## In3Ga3Al4P6Sb4 (space group Cm)
PET-OMat-S (machine-learned potential) results
mean atomic volume: 26.0 A^3/atom

## Rh4CoGa5 (space group P4/mmm), (110) face, 6.3 Å film
r2SCAN results
remark: doubtful
surface formation energy: 1.49 J/m^2

## Cd2SnGeP4 (space group I-4)
PET-MAD-S 1.6 (machine-learned potential) results
K0: 66 GPa

## Mg4HfAg5 (space group P4/mmm), (101) surface, 12.5 Å film
HISS results
electron work function: 3.82 eV

## ordered CdS0.5Se0.5 (space group Pmm2)
HSE06 results
theoretical widest band gap in the vicinity of the Fermi level: 1.663 eV
theoretical E_LUMO − E_HOMO: 1.663 eV

## ErNiAl (space group P-62m)
PBEsol results
a: 6.905 Å
c-axis length: 3.757 Å
density ρ: 8.124 g/cm^3
average nearest-neighbor distance: 2.638 Å
separation of the closest pair of atoms: 2.497 Å
measured: a = 6.97, c = 3.8 Å (polycrystal, powder X-ray diffraction)

## LaCo2AsN (space group Cmcm), (100) face, 5.6 Å film
HSE06 results
remark: doubtful: it includes the strain energy of another functional's geometry
surface formation energy: 1.43 J/m^2

## IrCo3Ni (space group R3m)
PBEsol results
DOS within ~0.2 eV of EF: 1.319 states/eV per atom
spin polarization ratio near the Fermi energy: -36.97 %
G_VRH: 129.2 GPa
Hill-averaged Young's modulus: 330.9 GPa
elastic constant C11: 479.3 GPa
elastic constant C12: 175.2 GPa

## CrPd8 (space group I4/mmm), (100) face, 4.1 Å film
PBEsol results
remark: not the ground state
DOS within ~0.2 eV of EF: 2.032 states/eV per atom
spin polarization ratio near the Fermi energy: 25.93 %
largest on-site spin moment: 2.832 μ_B

## Fe2Ni5 (space group C2/c), (001) face, 12.7 Å film
LDA results
net magnetic moment μ: 1.24 μB/atom

## In5Ga2P4As3 (space group Cm), neutral As monovacancy (V_As) (next to 1 Ga and 3 In), 42-atom cell, from the pure elements
PBEsol results
remark: doubtful
ΔEf: 2.26 eV

## ZrTiNbN3 (space group I4mm), neutral Nb-on-Zr antisite, 30-atom cell, from the pure elements
r2SCAN+rVV10 results
remark: doubtful: it includes the strain energy of another functional's geometry
ΔEf: 1.57 eV

## SrInGaO4 (space group Imma)
r2SCANh results
energy of mixing ΔE_mix (reference states: SrIn2O4 and SrGa2O4, both in space group Fd-3m): 8.316 meV/atom

## MgCu2Zn4 (space group R-3m), (0001) face, 6.2 Å film
r2SCAN results
average nearest-neighbor distance: 2.501 Å
geometric slab thickness excluding atomic radii: 5.179 Å
separation of the closest pair of atoms: 2.451 Å

## FeAl3Si2 (space group I4cm), neutral Al monovacancy (V_Al) (9-fold site), 24-atom cell
PBEsol results
DOS within ~0.4 eV of EF: 0.365 states/eV per atom

## Pb5SSe2Te2 (space group Imm2)
LDA results
remark: doubtful: it includes the strain energy of another functional's geometry
E_f: -0.49 eV/atom

## Hf2Ta3Ge4 (space group P2_1/c), neutral antisite Ta on the Ge sublattice (Ta_Ge) (next to 1 Ge, 3 Hf and 5 Ta), 36-atom cell, from the pure elements
LDA results
remark: doubtful: it includes the strain energy of another functional's geometry
ΔEf: 3.16 eV

## Ba3Hf2MnO9 (space group P-3m1), neutral interstitial Cu atom (Cu_i), 30-atom cell
PBEsol results
largest host-atom relaxation distance: 0.499 Å

## HfCoP (space group Pnma), neutral P monovacancy (V_P), 24-atom cell
HSE06 results
theoretical E_LUMO − E_HOMO: 0.000 eV

## CdZnSiGeAs4 (space group I-4)
r2SCAN results
density ρ: 5.153 g/cm^3
average nearest-neighbor distance: 2.426 Å
a: 5.781 Å
c-axis length: 11.15 Å
average distance from Si to its 4 nearest neighbors: 2.375 Å
average distance from Ge to its 4 nearest neighbors: 2.438 Å

## Ta5W (space group P4/mmm), (110) surface, 4.6 Å film
r2SCAN+SOC results
remark: doubtful
DOS within ~0.2 eV of EF: 1.264 states/eV per atom

## LiNbO3-type zinc metatitanate (space group R3c), substitutional Ag impurity at the Zn site (Ag_Zn), 25% Ag
r2SCAN results
net spin magnetic moment per cell: 1 μ_B
largest on-site spin moment: 0.412 μ_B

## Ba2SrFeSn2O9 (space group P3m1)
r2SCAN+rVV10 results
theoretical E_gap: 0.00 eV

## Y6PtZn5 (space group Cmmm)
PET-MAD-S 1.6 (machine-learned potential) results
K0: 69 GPa

## VSb3Se8 (space group R-3m), sheet, 2 layers
v2-sregTM results
remark: doubtful
DOS within ~0.2 eV of EF: 0.327 states/eV per atom
spin polarization ratio near the Fermi energy: 16.97 %

## ordered TiBr0.5I2.5 (space group Amm2), substitutional Cl impurity at the I site (Cl_I) (site 3 of 3), 1 in 20
r2SCAN+D3(BJ) results
largest on-site spin moment: 0.936 μ_B

## Zr3VNi8Ga4 (space group Pm-3m)
r2SCAN results
E_f: -0.51 eV/atom

## ScIn2N3 (space group P-3m1)
r2SCAN+D3(BJ)-ATM results
mean atomic volume: 12.1 A^3/atom

## Ba8Pt3Pd2 (space group C2/m), neutral antisite Pd on the Pt sublattice (Pd_Pt) (site 2 of 2), 26-atom cell
MS-PBEl results
DOS within ~0.4 eV of EF: 0.532 states/eV per atom

## NpOs2Si2 (space group I4/mmm), (100) face, 6.2 Å film
LDA results
remark: doubtful: it includes the strain energy of another functional's geometry
surface formation energy: 2.72 J/m^2

## AgPtCuAl5 (space group Cmcm)
MS-B86bl results
theoretical E_gap: 0.00 eV

## D019 Mn3Ge, substitutional W impurity at the Ge site (W_Ge), 1 in 6
r2SCAN+rVV10 results
substitution energy: 1.54 eV